First-principles data

Within r²SCAN, ZrSnSe4 (Imma) is found to have an E_form of -0.94 eV/atom.
Within PBE, Zn₄TeSe₃ (P4̄3m) is found to have an E_form of -0.63 eV/atom.
Ni₇Ti₄Ge₆ (Im3̄m) was studied in PET-OMat-S (machine-learned potential), where its E_form equals -0.51 eV/atom.
Cd₂SSe (P3m1) (P3m1 order with 38% unlike pairs) was studied in vdW-DF-C09 (remark: doubtful: it includes the strain energy of another functional's geometry), where its E_form equals -0.62 eV/atom.
Ti₃C₂Si (P6₃/mmc) was studied in LDA (remark: doubtful: it includes the strain energy of another functional's geometry), where its E_form equals -0.94 eV/atom.
Ta3Te2Se (P-6m2) was studied in PBEsol, where its E_form equals 0.00 eV/atom.
Within PET-OMat-S (machine-learned potential), tetragonal InTe (I4/mcm) is found to have an E_form of -0.31 eV/atom. When InTe (I4/mcm) is measured, the formation enthalpy is -71.2 kJ/mol (298.15 K, direct synthesis in a calorimetric bomb).
Within PBEsol, AlInAsSb (R3m) is found to have an E_form of -0.19 eV/atom.
Within PET-OMAD-S (machine-learned potential), Si₅Ge₇P₁₆ (P1) is found to have an E_form of 0.06 eV/atom.
Si₃GeO₈ (C2) was studied in optB88-vdW, where its E_form equals -2.57 eV/atom.
Ba3HfZr2O9 (P4/mmm) was studied in r²SCAN, where its E_form equals -3.69 eV/atom.
Within PBEsol, Ni₃Zr₂Hf (Amm2) (remark: doubtful: it includes the strain energy of another functional's geometry) is found to have an E_form of -0.47 eV/atom.